First-principles data

compound	space group	theory	remark	theoretical energy band gap [eV]	expt.
InGaS$_3$	P$\bar{3}$m1, trigonal	HSE06 hybrid DFT	-	1.67	InGaS3 (P61): band gap = 2.73 eV (imaging spectroscopic ellipsometry)
Ca2BiI	R-3m	HSE06 hybrid DFT	-	1.58	-
LuCu$_3$S$_3$	R$\bar{3}$, rhombohedral	HSE06 hybrid DFT	-	2.49	LuCu3S3 (trigonal, P-3): band gap = 1.5 eV (thermal gap from conductivity)
NbSe2Br2	C2/m	HSE06 hybrid DFT	-	1.73	-
LiBiO$_2$	R$\bar{3}$m, rhombohedral	HSE06 hybrid DFT	-	2.98	-
NaNdTi2O6	Pmn21	HSE06 hybrid DFT	4f levels left out	3.86	-
M'-YTaO4	P2/c	GW (G0W0 from r²SCAN)	-	6.30	optical gap = 5.1 eV (at an unstated temperature, from absorption and luminescence, on a powder)
Ba$_2$Sc$_2$Cu$_{13}$	P3m1, trigonal	r2SCAN meta-GGA	-	0.00	-
Nd$_3$N$_2$SeBr	Pnma, orthorhombic	r²SCAN+rVV10	4f levels left out	1.28	-
defect chalcopyrite HgAl$_2$Se$_4$	-	HSE06+D3	-	2.56	-
NaSb$_2$F$_7$	C2, monoclinic	GW (G0W0 from r²SCAN)	-	7.52	-
HgSb2O6	P-31m	HSE06 hybrid DFT	-	1.94	-